Crystal & Space group & Case & Theory & Remark & Result & experiment \\
\hline
Sc₃Si₂ & P4/mbm & - & r2SCAN meta-GGA & - & volume 19.4 Å³/atom & - \\
ThAu₂P₂ & P3̄m1 & - & r2SCAN meta-GGA & - & calculated band gap 0.41 eV & - \\
SrLaMn₃Pd₉Sb₃P₄ & P6̄ & - & r2SCAN meta-GGA & - & net magnetic moment 0.00 μB/atom & - \\
SrZnO & C2/m & - & r2SCAN meta-GGA & - & volume 16.4 Å³/atom & - \\
Co3Ni2Rh6Be2Al3 & P4/mmm & double counting: fixed, kelvin: 600 & PBEsol+DMFT at 600 K with a fixed double counting & - & magnetic ions' share of the states at the poorer edge of the gap by DMFT, taken as 0 if there is no gap or a wide band sets it 0.00 % & - \\
WFe₂ Laves phase & - & - & r2SCAN meta-GGA & - & bulk modulus 228 GPa & - \\
La₃ScAs₄ & R3̄m & - & r2SCAN+rVV10 & - & volume 27.0 Å³/atom & - \\
HfAgSn₂ & I4̄m2 & - & r2SCAN meta-GGA & - & net magnetic moment 0.00 μB/atom & - \\
VMoF₈ & P2₁ & - & HSE06+D3 & - & formation energy -2.81 eV/atom & - \\
LaHfFe₂ & Pmmn & - & r2SCAN meta-GGA & - & net magnetic moment 0.00 μB/atom & - \\
Li₁₃Mn₄(PO₄)₃P₄ & I4̄2m & - & HSE06 hybrid DFT & - & calculated band gap 1.81 eV & - \\
Sc₂Hf₄O₁₁ & Amm2 & - & r2SCAN meta-GGA & - & formation energy -3.62 eV/atom & - \\
Co₂PdTe₂ & I4/mmm & - & r2SCAN meta-GGA & - & volume 18.6 Å³/atom & - \\
ordered Ge₀.₅Si₀.₅S₂ & I4̄ & - & HSE06 hybrid DFT & - & calculated band gap 3.58 eV & - \\
Mn2FeS3 & I-4m2 & (110) surface & r2SCAN meta-GGA & - & surface energy 0.75 J/m2 & - \\
FeRu2 & Cmcm & - & r2SCAN meta-GGA & - & volume 13.0 Å³/atom & - \\
LaNi2Au3Sb4 & Amm2 & - & r2SCAN+rVV10 & - & density 10.20 g/cm³; energy above competing phases 278 meV/atom; cohesive energy 3.87 eV/atom; states at Fermi level 0.37 per eV per atom & - \\
Ba₂CaC₆O₆N₆ & R3̄ & - & r2SCAN meta-GGA & - & bulk modulus 59 GPa & - \\
rutile TiO₂ & P4₂/mnm & - & r2SCAN meta-GGA & - & volume 10.4 Å³/atom & volume = 10.40 Å³/atom (diffraction) \\
Mn2NiGe & I-4m2 & - & r2SCAN meta-GGA & - & shear modulus 39 GPa; Young's modulus 105 GPa & - \\
Sr₃VO₅ & P4/nbm & - & r2SCAN+U & - & largest atomic moment 0.75 μB; magnetisation 0.00 T; lead of parallel spins over the best other order -11 meV per magnetic atom & - \\
RbAgNiF₆(210) & F4̄3m & - & r2SCAN+U & may be polar & surface energy 0.64 J/m2 & - \\
NaGd₄H₃Br₈ & Pm & - & r2SCAN meta-GGA & - & largest atomic moment 6.93 μB; magnetisation 0.00 T; lead of parallel spins over the best other order -23 meV per magnetic atom & - \\
CoTe & P6₃/mmc & - & r2SCAN meta-GGA & - & volume 18.7 Å³/atom & - \\
Ag₃PdGaO₄ & P2₁/m & - & r2SCAN meta-GGA & - & volume 13.2 Å³/atom & - \\
VFe2B4 & Immm & (121) surface & r2SCAN meta-GGA & - & surface energy 2.32 J/m2 & - \\
forsterite (Mg₂SiO₄) & - & (100) surface plane & r2SCAN meta-GGA & - & surface energy 1.20 J/m2 & - \\
Ti₂TaS₅ & Aem2 & - & r2SCAN+rVV10 & - & volume 18.1 Å³/atom & - \\
CeBN & Cmcm & - & r2SCAN meta-GGA & the magnetic order is undecided & net magnetic moment 0.00 μB/atom & - \\
Cd2BeO3 & Pca21 & - & r2SCAN meta-GGA & - & calculated band gap 0.87 eV & - \\
FeZrF₇ & Immm & - & r2SCAN+U+rVV10 & - & net magnetic moment 0.00 μB/atom & - \\
Ni2Cr2Se5 & C2/m & - & r2SCAN+rVV10 & - & density 6.32 g/cm³; energy above competing phases 13 meV/atom; cohesive energy 4.04 eV/atom & - \\